Calculated properties

Zn<sub>2</sub>HgSSe<sub>2</sub> (I-4m2, No. 119) by r2SCAN (remark: doubtful: it includes the strain energy of another functional's geometry) -> energy of formation -0.65 eV/atom
2H-carborundum, -1.6% biaxial strain in the (11-20) plane by GFN1-xTB (tight binding) -> volume 11.1 Å³/atom; vs measured: unstrained SiC (P63mc): volume 10.34 Å³/atom (diffraction)
chalcopyrite Ga<sub>0.5</sub>Al<sub>0.5</sub>P by PBEsol -> energy of formation -0.49 eV/atom
NbMo<sub>3</sub> (P2/m, No. 10) by PBEsol -> mean distance from the Nb site to its 8 nearest neighbours 2.741 Å
antifluorite dipotassium selenide (Fm-3m, No. 225), at 1 GPa by PET-OMat-S (machine-learned potential) -> volume 36.8 Å³/atom; vs measured: K2Se (Fm-3m) at ambient pressure: volume 37.69 Å³/atom (diffraction)
B<sub>2</sub>AsSb (R3m, No. 160), +3% uniaxial strain along [0001] by PBEsol -> hole mass (harmonic mean over directions) 0.229 m_e, shear modulus (Hill average) 97.76 GPa, Young's modulus (Hill average) 224.9 GPa, elastic constant C11 256.3 GPa, elastic constant C12 47.15 GPa
cubic potassium cesium antimonide by GW (G₀W₀@PBE) -> calculated smallest direct gap 1.863 eV; vs measured: band gap 1.0 eV
wurtzite MgS (P63mc) by PBEsol -> hole mass (harmonic mean over directions) 0.644 m_e
calcium acetylide-I, at 15 GPa by r2SCAN -> lattice constant a 3.613 Å, lattice constant c 6.171 Å, density 2.642 g/cm³, mean distance to the nearest neighbour 1.651 Å, shortest distance from Ca to its first shell of neighbours 2.463 Å, longest distance from Ca to its first shell of neighbours 2.630 Å; vs measured: CaC2 (C11 tetragonal, I4/mmm) at ambient pressure: a = 3.87, c = 6.37 Å; CaC2 (I4/mmm) at ambient pressure: density 2.22 g/cm³ (specific gravity)
δ′-niobium mononitride (P6<sub>3</sub>/mmc, No. 194), -1.2% biaxial strain in the (0001) plane by PET-MAD-S 1.6 (machine-learned potential) -> volume 10.5 Å³/atom; vs measured: unstrained NbN (P63/mmc): volume 10.55 Å³/atom (diffraction)
zinc-blende CdTe (F-43m) by PBEsol -> Poisson's ratio (Hill average) 0.348, longitudinal speed of sound in a polycrystal 3.215 km/s, transverse speed of sound in a polycrystal 1.552 km/s, elastic Debye temperature 160.0 K; vs measured: Poisson's ratio 0.41 (zincblende), longitudinal speed of sound 3.35 km/s (zincblende), transverse speed of sound 1.7 km/s (zincblende, 300 K), Debye temperature 160 K (calorimetric, limit T to 0 K)
TiWN<sub>2</sub> (P-6m2, No. 187) by PBEsol (remark: without LO-TO splitting) -> top optical phonon 627 cm-1
body-centered cubic potassium metal by PET-OMAD-S (machine-learned potential) -> elastic constant C11 1.21 GPa, elastic constant C12 6.14 GPa, elastic constant C44 3.10 GPa; vs measured: C11 4.16 GPa (6 K), C12 3.15 GPa (bcc, single crystal, 295 K, adiabatic), C44 1.9 GPa
L12 ScPt<sub>3</sub> (Pm-3m, No. 221), +4.5% uniaxial strain along [001] by r2SCAN -> lowest optical phonon at the zone centre (negative if imaginary) 105.3 cm⁻¹, resistivity from phonons at 300 K (in the basal plane) 19.93 μΩ cm, resistivity from phonons at 300 K (along c) 19.82 μΩ cm, electron-phonon coupling constant λ 0.385, electrons' mean free path at 300 K 7.320 nm
ordered Sc<sub>0.5</sub>Al<sub>0.5</sub>N (P3m1, No. 156) by PBE (remark: doubtful) -> hole mass (harmonic mean over directions) 4.704 m_e
CuAu-ordered Ga<sub>0.5</sub>Al<sub>0.5</sub>N, +2.4% biaxial strain in the (001) plane by LDA -> volume 10.9 Å³/atom